Computed values

Calculations on tetragonal AlIn2P2As (I-4m2, tetragonal) with PBEsol yield a calculated Eg (direct) of 0.854 eV. Calculations on rhombohedral NaNCO (R3m, rhombohedral) with PBE0 yield a calculated Eg (direct) of 6.921 eV. Calculations on zinc-blende ZnSe (F-43m) (-2.4% biaxial strain in the (001) plane) with PBEsol yield a calculated Eg (direct) of 1.239 eV. As measured, unstrained ZnSe (F-43m) has a band gap of 2.69 eV. With GW (G0W0 from PBEsol), we obtain for alpha-quartz SiO2 (P3_121, trigonal) a calculated Eg (direct) of 9.181 eV. In the lab, SiO2 (P42/mnm) shows an optical gap of 8.75 eV (single crystal, 290 K, optical absorption threshold). Calculations on rhombohedral KO3Br (R3m, rhombohedral) (+2.4% biaxial strain in the (0001) plane) with LDA yield a calculated Eg (direct) of 3.077 eV. With LDA, we obtain for cubic CoSbS (P2_13, cubic) a calculated Eg (direct) of 0.731 eV. As measured, CoSbS (pararammelsbergite type, Pbca) has a band gap of 0.5 eV (thermal gap, from data above 600 K, resistivity vs temperature). With PBEsol, we obtain for fluorite-type SrCl2 (+3% biaxial strain in the (001) plane) a calculated Eg (direct) of 5.152 eV. In the lab, unstrained SrCl2 (Fm-3m) shows a band gap of 7.5 eV. Calculations on rhombohedral scandium indium gallium nitride (ScIn2GaN4) (R-3m, rhombohedral) with LDA yield a calculated Eg (direct) of 1.506 eV. Calculations on rhombohedral indium gallium nitride (InGaN2) (R3m, rhombohedral) (-0.5% uniaxial strain along [0001]) with HSE06 yield a calculated Eg (direct) of 1.328 eV. Measurements on In0.5Ga0.5N (alloy, wurtzite, P63mc) find a band gap of 1.75 eV (film, 295 K, optical absorption). Calculations on luzonite Ga3AlAs4 (P-43m) with HSE06@PBE yield a calculated Eg (direct) of 1.560 eV. In the lab, Ga0.75Al0.25As (alloy, F-43m) shows a band gap of 1.81 eV (film, 300 K, direct, reflectivity). With PBEsol+D3(BJ), we obtain for delafossite CuGaO2 (R-3m) (at 10 GPa) a calculated Eg (direct) of 1.850 eV. As measured, CuGaO2 (Pna21) at ambient pressure has a band gap of 1.47 eV (powder, diffuse reflectance absorption edge). With PBEsol, we obtain for marcasite-type RuAs2 (Pnnm) (-2.25% biaxial strain in the (100) plane, other dimensions held) a calculated Eg (direct) of 0.839 eV. Calculations on trigonal GaAlBAs3 (P3m1, trigonal) (+3% biaxial strain in the (11-20) plane) with HSE03 yield a calculated Eg (direct) of 0.451 eV. Calculations on zinc blende BeSe (F-43m, cubic) with PBEsol yield a calculated Eg (direct) of 4.288 eV. Measurements on BeSe (F-43m) find a smallest direct gap of 5.5 eV (zincblende, direct gap at zone centre). Calculations on alpha-quartz GeO2 (P3221) with r²SCANh yield a calculated Eg (direct) of 5.046 eV. Experiment gives it a band gap of 6.6 eV (hexagonal, quartz type). With GW (G0W0 from PBE), we obtain for zinc-blende GaAs (F-43m) a calculated Eg (direct) of 1.336 eV. Experimentally, it has a band gap of 1.43 eV (bulk). Calculations on hexagonal CdS with GW (G0W0 from PBEsol) yield a calculated Eg (direct) of 1.984 eV. Experiment gives it a band gap of 2.53 eV (298 K). Calculations on zinc-blende CdSe (F-43m) (at 4.5 GPa) with PBE+SOC yield a calculated Eg (direct) of 0.623 eV. In experiments on CdSe (sphalerite, F-43m) at ambient pressure, the band gap is 1.7 eV (300 K, direct). With HSE06@PBE, we obtain for rhombohedral CaCP2 (R-3m, rhombohedral) a calculated Eg (direct) of 1.565 eV. Calculations on zinc-blende AlAs (F-43m) (-3% uniaxial strain along [110]) with HSE06@PBE yield a calculated Eg (direct) of 2.663 eV. In the lab, unstrained AlAs (zincblende, F-43m) shows a smallest direct gap of 3.14 eV (300 K, transmission). Calculations on zinc blende BP (-0.75% uniaxial strain along [111]) with HSE06@PBE yield a calculated Eg (direct) of 4.237 eV. When BP (F-43m) is measured, the smallest direct gap is 4.25 eV (film, photo- and electroreflectance). Calculations on rock salt CsF (at 1 GPa) with PBEsol yield a calculated Eg (direct) of 5.548 eV. Calculations on cubic perovskite CsCaF3 with GW (G0W0 from LDA) yield a calculated Eg (direct) of 10.57 eV. With MS2, we obtain for trigonal magnesium mercury selenide (MgHgSe2) (P3m1, trigonal) a calculated Eg (direct) of 0.605 eV.